Compound  Symmetry  Functional  Remark  Result  measured
Zn4TeSeS2  P-42m  Stillinger-Weber (force field)  -  Voigt–Reuss–Hill shear modulus 34.64 GPa; Hill Young's modulus E$_H$ 91.02 GPa; maximum phonon frequency at Γ (simulation cell) 429.5 cm⁻¹; Zn$_4$Te$_3$Se–Zn$_4$SeS$_3$ mixing energy (P$\bar{4}$3m endmembers as reference) 27.70 meV atom⁻¹; Poisson's ratio (Hill) 0.314; longitudinal wave speed c$_L$ in a polycrystal 5.137 km/s  -
CoCu$_3$  Pm$\bar{3}$m, No. 221  EAM (force field)  -  Voigt–Reuss–Hill shear modulus 55.78 GPa; Hill Young's modulus E$_H$ 146.3 GPa; maximum phonon frequency at Γ (simulation cell) 289.3 cm⁻¹; alloy formation energy referenced to the Fm$\bar{3}$m phases of cobalt and copper 22.75 meV atom⁻¹; Poisson's ratio (Hill) 0.312; longitudinal wave speed c$_L$ in a polycrystal 4.785 km/s  -
BaTeS$_2$  P$\bar{4}$2$_1$m, No. 113  SevenNet-0 (machine-learned potential)  -  Voigt–Reuss–Hill shear modulus 5.95 GPa; Hill Young's modulus E$_H$ 16.61 GPa; single-crystal elastic constant C11 42.77 GPa; single-crystal elastic constant C12 26.27 GPa; single-crystal elastic constant C13 15.40 GPa; single-crystal elastic constant C33 40.70 GPa  -
Si$_5$CGe$_4$  Imm2, No. 44  MACE-MPA-0 (machine-learned potential)  -  Voigt–Reuss–Hill shear modulus 35.01 GPa; Hill Young's modulus E$_H$ 90.15 GPa  -
ScNbSi$_2$  Pmc2$_1$, No. 26  MACE-MPA-0 (machine-learned potential)  -  Voigt–Reuss–Hill shear modulus 87.75 GPa; Hill Young's modulus E$_H$ 220.9 GPa  -
Nb$_2$Br$_7$Cl  Cm, No. 8  PET-MAD-S 1.6+D3(BJ) (machine-learned potential)  -  Voigt–Reuss–Hill shear modulus 8.78 GPa; Hill Young's modulus E$_H$ 22.38 GPa; maximum phonon frequency at Γ (simulation cell) 285.5 cm⁻¹; NbCl$_4$–NbBr$_4$ mixing energy (C2/m endmembers as reference) 4.653 meV atom⁻¹  -
AlGa$_2$B$_3$N$_3$P$_3$  P31m, No. 157  MACE-MPA-0 (machine-learned potential)  -  Voigt–Reuss–Hill shear modulus 64.31 GPa; Hill Young's modulus E$_H$ 161.7 GPa; maximum phonon frequency at Γ (simulation cell) 579.8 cm⁻¹; AlBNP–GaBNP mixing energy (P3m1 endmembers as reference) 5.290 meV atom⁻¹  -
MnCoAs  Pmm2, No. 25  PET-OMat-S (machine-learned potential)  -  Voigt–Reuss–Hill shear modulus 42.48 GPa; Hill Young's modulus E$_H$ 114.4 GPa  -
LiGaSSe  Pmn21  PET-OMat-S (machine-learned potential)  doubtful: the cell is unstable against strain in DFT  Voigt–Reuss–Hill shear modulus 16.21 GPa; Hill Young's modulus E$_H$ 42.12 GPa  -
Pb$_2$SiGeO$_8$  Pm, No. 6  MACE-MPA-0 (machine-learned potential)  -  Voigt–Reuss–Hill shear modulus 74.72 GPa; Hill Young's modulus E$_H$ 192.9 GPa; maximum phonon frequency at Γ (simulation cell) 731.4 cm⁻¹; PbSiO$_4$–PbGeO$_4$ mixing energy (Pmn21 endmembers as reference) 1.175 meV atom⁻¹; Poisson's ratio (Hill) 0.291; longitudinal wave speed c$_L$ in a polycrystal 5.760 km/s  -
In$_4$AlGaN$_6$  Cm, No. 8  r2SCAN+D3(BJ)-ATM  -  Voigt–Reuss–Hill shear modulus 71.84 GPa; Hill Young's modulus E$_H$ 187.6 GPa; maximum phonon frequency at Γ (simulation cell) 703.2 cm⁻¹; In$_2$AlN$_3$–In$_2$GaN$_3$ mixing energy (Cm endmembers as reference) 1.049 meV atom⁻¹; Poisson's ratio (Hill) 0.305; estimated Vickers hardness (empirical correlation) 10.85 GPa  -
Mg$_3$ZnTeSe$_3$  Imma, No. 74  PET-OMAD-S (machine-learned potential)  -  Voigt–Reuss–Hill shear modulus 34.30 GPa; Hill Young's modulus E$_H$ 86.10 GPa; maximum phonon frequency at Γ (simulation cell) 299.4 cm⁻¹; Poisson's ratio (Hill) 0.255; longitudinal wave speed c$_L$ in a polycrystal 4.611 km/s; isotropic aggregate V$_S$ 2.644 km/s  -
In$_3$Al$_2$NAs$_4$  R3m, No. 160  PBEsol  doubtful  Voigt–Reuss–Hill shear modulus 31.01 GPa; Hill Young's modulus E$_H$ 80.89 GPa; single-crystal elastic constant C11 115.6 GPa; single-crystal elastic constant C12 45.11 GPa; single-crystal elastic constant C13 40.44 GPa; single-crystal elastic constant C33 137.9 GPa  -
Pb$_4$HfSnSb$_2$O$_{13}$  Cm, No. 8  SevenNet-l3i5 (machine-learned potential)  -  Voigt–Reuss–Hill shear modulus 66.45 GPa; Hill Young's modulus E$_H$ 169.8 GPa; maximum phonon frequency at Γ (simulation cell) 754.5 cm⁻¹; Pb$_4$Hf$_2$Sb$_2$O$_{13}$–Pb$_4$Sn$_2$Sb$_2$O$_{13}$ mixing energy (Imm2 endmembers as reference) 0.285 meV atom⁻¹; Poisson's ratio (Hill) 0.278; longitudinal wave speed c$_L$ in a polycrystal 5.061 km/s  -
In$_4$Ga$_4$P$_2$Sb$_5$As  Fmm2, No. 42  PET-OMat-S (machine-learned potential)  -  Voigt–Reuss–Hill shear modulus 25.50 GPa; Hill Young's modulus E$_H$ 64.44 GPa; maximum phonon frequency at Γ (simulation cell) 289.7 cm⁻¹; In$_2$Ga$_2$PAs$_3$–In$_2$Ga$_2$PSb$_3$ mixing energy (Pmm2 endmembers as reference) 5.346 meV atom⁻¹  -
Lu$_3$Pt$_3$In$_2$Sn  Amm2, No. 38  PET-OMAD-S (machine-learned potential)  -  Voigt–Reuss–Hill shear modulus 41.15 GPa; Hill Young's modulus E$_H$ 109.8 GPa; maximum phonon frequency at Γ (simulation cell) 171.5 cm⁻¹; Poisson's ratio (Hill) 0.335; longitudinal wave speed c$_L$ in a polycrystal 3.537 km/s; isotropic aggregate V$_S$ 1.763 km/s  -
Sc$_3$Al$_2$N$_5$  C2/m, No. 12  SevenNet-0 (machine-learned potential)  -  Voigt–Reuss–Hill shear modulus 129.4 GPa; Hill Young's modulus E$_H$ 330.6 GPa; maximum phonon frequency at Γ (simulation cell) 632.0 cm⁻¹; Poisson's ratio (Hill) 0.277; longitudinal wave speed c$_L$ in a polycrystal 10.09 km/s; isotropic aggregate V$_S$ 5.598 km/s  -
YScN$_2$  C2/m, No. 12  PBEsol  -  Voigt–Reuss–Hill shear modulus 138.8 GPa; Hill Young's modulus E$_H$ 333.9 GPa  -
Y$_2$TiAlN$_4$  P$\bar{4}$2m, No. 111  PET-MAD-S 1.6 (machine-learned potential)  -  Voigt–Reuss–Hill shear modulus 52.53 GPa; Hill Young's modulus E$_H$ 140.9 GPa; maximum phonon frequency at Γ (simulation cell) 619.4 cm⁻¹; Y$_3$AlN$_4$–Ti$_3$AlN$_4$ mixing energy (P$\bar{4}$3m endmembers as reference) -12.29 meV atom⁻¹; Poisson's ratio (Hill) 0.341; longitudinal wave speed c$_L$ in a polycrystal 6.987 km/s  -
ScZr3Si4  Imm2  PET-MAD-S 1.6 (machine-learned potential)  -  Voigt–Reuss–Hill shear modulus 79.61 GPa; Hill Young's modulus E$_H$ 196.3 GPa  -
Rb2KF3  C2/c  PET-MAD-S 1.6+D3(BJ) (machine-learned potential)  -  Voigt–Reuss–Hill shear modulus 16.24 GPa; Hill Young's modulus E$_H$ 42.07 GPa; maximum phonon frequency at Γ (simulation cell) 263.0 cm⁻¹; KF–RbF mixing energy (Fm$\bar{3}$m endmembers as reference) 5.983 meV atom⁻¹; Poisson's ratio (Hill) 0.296; longitudinal wave speed c$_L$ in a polycrystal 3.963 km/s  -
In$_2$GaNAs$_2$  Imm2, No. 44  PET-OMAD-S (machine-learned potential)  -  Voigt–Reuss–Hill shear modulus 31.94 GPa; Hill Young's modulus E$_H$ 83.69 GPa  -
InGaS3  Cm  PET-OMAD-S (machine-learned potential)  -  Voigt–Reuss–Hill shear modulus 24.09 GPa; Hill Young's modulus E$_H$ 63.47 GPa; Poisson's ratio (Hill) 0.317; longitudinal wave speed c$_L$ in a polycrystal 4.506 km/s; isotropic aggregate V$_S$ 2.331 km/s; elastic Debye temperature θ$_D$ 281.5 K  -
NbTe$_4$ (niobium tetratelluride)  P4/mcc, No. 124  r²SCAN  -  Voigt–Reuss–Hill shear modulus 24.57 GPa; Hill Young's modulus E$_H$ 60.93 GPa; single-crystal elastic constant C11 85.27 GPa; single-crystal elastic constant C12 18.34 GPa; single-crystal elastic constant C13 12.16 GPa; single-crystal elastic constant C33 96.03 GPa  -
Na2HF  P4/mmm  rev-vdW-DF2  -  Voigt–Reuss–Hill shear modulus 26.68 GPa; Hill Young's modulus E$_H$ 64.05 GPa; NaF–NaH mixing energy (Fm$\bar{3}$m endmembers as reference) 3.874 meV atom⁻¹; Poisson's ratio (Hill) 0.200; longitudinal wave speed c$_L$ in a polycrystal 5.782 km/s; isotropic aggregate V$_S$ 3.540 km/s  -
ZnO  F-43m  AM05  -  Voigt–Reuss–Hill shear modulus 40.54 GPa; Hill Young's modulus E$_H$ 111.0 GPa; single-crystal elastic constant C11 167.0 GPa; single-crystal elastic constant C12 128.0 GPa; single-crystal elastic constant C44 65.80 GPa; Poisson's ratio (Hill) 0.369  ZnO (P63mc): Poisson's ratio 0.345 (isotropic average of measured elastic constants); ZnO (wurtzite, P63mc): Young's modulus 124 GPa; ZnO (zincite, P63mc): shear modulus 44.2 GPa (polycrystal, 298 K, 99% dense, ultrasonic interferometry)
Co4HfZrSi3Ge  Amm2  MACE-MPA-0 (machine-learned potential)  -  Voigt–Reuss–Hill shear modulus 91.26 GPa; Hill Young's modulus E$_H$ 234.3 GPa; maximum phonon frequency at Γ (simulation cell) 445.9 cm⁻¹; Co$_4$HfZrSi$_4$–Co$_4$HfZrGe$_4$ mixing energy (Cmmm endmembers as reference) 0.41 meV atom⁻¹; Poisson's ratio (Hill) 0.284; longitudinal wave speed c$_L$ in a polycrystal 6.155 km/s  -
NbCo$_2$Al  P4/mmm, No. 123  PET-OMat-S (machine-learned potential)  -  Voigt–Reuss–Hill shear modulus 83.58 GPa; Hill Young's modulus E$_H$ 218.0 GPa; single-crystal elastic constant C11 283.5 GPa; single-crystal elastic constant C12 130.0 GPa; single-crystal elastic constant C13 142.5 GPa; single-crystal elastic constant C33 270.9 GPa  -
TaNb2MoAs8  Cm  PET-OMAD-S (machine-learned potential)  -  Voigt–Reuss–Hill shear modulus 77.54 GPa; Hill Young's modulus E$_H$ 194.5 GPa; Poisson's ratio (Hill) 0.254  -
SnSiO4  C2  rigid-ion Morse (force field)  -  Voigt–Reuss–Hill shear modulus 16.87 GPa; Hill Young's modulus E$_H$ 45.18 GPa; maximum phonon frequency at Γ (simulation cell) 974.8 cm⁻¹; Poisson's ratio (Hill) 0.339; longitudinal wave speed c$_L$ in a polycrystal 4.861 km/s; isotropic aggregate V$_S$ 2.397 km/s  -
Sb5As3  R3m  PBE  -  Voigt–Reuss–Hill shear modulus 22.91 GPa; Hill Young's modulus E$_H$ 56.68 GPa; maximum phonon frequency at Γ (simulation cell) 184.1 cm⁻¹; alloy formation energy referenced to the R$\bar{3}$m phases of antimony and arsenic 10.06 meV atom⁻¹  -
TiMoC  P3m1, No. 156  PET-OMat-S (machine-learned potential)  -  Voigt–Reuss–Hill shear modulus 87.70 GPa; Hill Young's modulus E$_H$ 231.0 GPa; single-crystal elastic constant C11 396.7 GPa; single-crystal elastic constant C12 121.3 GPa; single-crystal elastic constant C13 121.9 GPa; single-crystal elastic constant C33 368.2 GPa  -